Computed values

PBE+U run on Mg2VO4 (I4_1/amd) finished: formation enthalpy = -2.81 eV/atom
PBE run on Ca2PbF6 (P-3m1), -0.5% biaxial strain in the (11-20) plane finished: mean atomic volume = 15.2 A^3/atom
PBE+D3(BJ) run on zirconium trichloride (ZrCl3) (P6_3/mcm), +1% biaxial strain in the (11-20) plane finished: a-axis lattice constant = 6.372 Å, cell parameter along the c axis = 6.067 Å, ρ_calc = 3.098 g/cc, mean nearest-neighbour (NN) spacing = 2.547 Å, shortest Cl nearest-neighbour distance = 2.547 Å, distance from chlorine to the furthest atom in its first coordination sphere = 2.548 Å [measured: unstrained ZrCl3 (phase not stated): density 3 g/cm³ (291 K); unstrained ZrCl3 (β-TiCl3 type, P63/mcm): a = 6.36 Å (X-ray diffraction)]
PBE run on Cs2LiAsBr6 (P4/mmm) (remark: doubtful) finished: density of states N(E) averaged over approximately EF ± 0.2 eV = 0.161 states/eV per atom
SevenNet-l3i5 (machine-learned potential) run on BaZn4Si3 (P4/mmm) (remark: without LO-TO splitting) finished: highest optical phonon frequency at Γ = 307 cm^-1
r2SCAN run on K2CoZn2O4 (C2/c) finished: maximum spin magnetic moment on a single atom = 2.580 Bohr magnetons
r2SCAN+rVV10 run on GeSb2S4, 2D form, +2.4% uniaxial strain in its plane, at right angles to a shortest lattice vector (remark: doubtful) finished: VBM depth below vacuum = 5.19 eV
PBEsol run on LiAgCSe3 (Cc) finished: a-axis lattice constant = 10.81 Å, unit-cell edge length b = 6.335 Å, cell parameter along the c axis = 7.867 Å, ρ_calc = 4.886 g/cc, mean nearest-neighbour (NN) spacing = 2.101 Å, β (conventional cell) = 113.4 degrees
RPBE run on titanium nitride (TiN), +2% biaxial strain in the (110) plane finished: mean atomic volume = 10.1 A^3/atom [measured: unstrained TiN (Fm-3m): volume 9.51 Å³/atom (diffraction)]
PBE run on TaWN2 (Pmm2), +2% biaxial strain in the (010) plane finished: a-axis lattice constant = 2.951 Å, unit-cell edge length b = 2.886 Å, cell parameter along the c axis = 5.142 Å, ρ_calc = 14.89 g/cc, mean nearest-neighbour (NN) spacing = 2.233 Å, shortest Ta nearest-neighbour distance = 2.238 Å
optB88-vdW run on Au7Ag3Sn2Bi3 (P3m1), at 3 GPa finished: density of states N(E) averaged over approximately EF ± 0.4 eV = 0.344 states/eV per atom
LDA run on Bi5SbAs6 (Cm) finished: mean atomic volume = 26.5 A^3/atom
SCAN run on HfPtSe4 (P2/m) finished: theoretical Eg = 0.30 eV
r2SCAN run on EuSrO2 (P4/mmm) finished: magnetic moment per atom = 1.75 μB per atom
PBE run on Li2MnCo3O8 (R3m) (remark: doubtful) finished: formation enthalpy = -1.38 eV/atom
MACE-MPA-0 (machine-learned potential) run on TaSiC2 (P63mc) finished: bulk modulus B0 = 165 GPa
PBE run on zinc silicon nitride (ZnSiN2) (P3m1), at 4.5 GPa finished: a-axis lattice constant = 3.049 Å, cell parameter along the c axis = 5.226 Å, ρ_calc = 4.795 g/cc, mean nearest-neighbour (NN) spacing = 1.784 Å, shortest Zn nearest-neighbour distance = 1.944 Å, distance from zinc to the furthest atom in its first coordination sphere = 2.085 Å
LDA run on SbVSe4, 2D form, -0.8% uniaxial strain in its plane, at right angles to a shortest lattice vector finished: work function φ = 5.33 eV
PBE run on α-Si3N4 (P31c), +1.6% uniaxial strain along [11-20] finished: electron band mass = 0.72 m₀ [measured: Si3N4 (amorphous): electron mass 0.5 m_e (film, approximate value)]
PBE run on Bi2RuFeO6 (R3), -3% biaxial strain in the (0001) plane finished: maximum spin magnetic moment on a single atom = 3.670 Bohr magnetons, elastic strain energy = 15.77 meV atom⁻¹, avg. in-plane stress (+ = tension) = -6.454 GPa
PBE+U run on Ba3NiGaO6 (R-3c) finished: formation enthalpy = -2.37 eV/atom
r2SCAN run on MoWS4, 2D form, +6% biaxial strain in its plane finished: theoretical lowest direct bandgap = 1.258 eV
PET-OMat-S+D3(BJ) (machine-learned potential) run on 4H-zinc sulfide, started as P63mc (form 2) finished: mean atomic volume = 19.5 A^3/atom [measured: volume 19.81 Å³/atom (4-layer polytype, diffraction)]
PBEsol run on HfSi2N4 (Imma), on the lattice of GeSi2N4 finished: hole effective mass mh* harmonically averaged over directions = 0.608 m₀